First-principles data

We ran r2SCAN meta-GGA on Rh₂GeAs in Pmc2₁ and found that its mean atomic volume is 15 Å³/atom.
When CoIn₄ in P4/mmm is calculated with r2SCAN meta-GGA, the mean atomic volume is 23 Å³/atom.
In experiments on Ba3P6O6N8 (P-3), the volume is 13.03 Å³/atom (297 K, diffraction). We ran r2SCAN meta-GGA on Ba₃P₆O₆N₈ in P3̄ and found that its mean atomic volume is 13 Å³/atom.
We ran r2SCAN meta-GGA on Ca₃Pt₄Al₇ in C2/m and found that its mean atomic volume is 18 Å³/atom.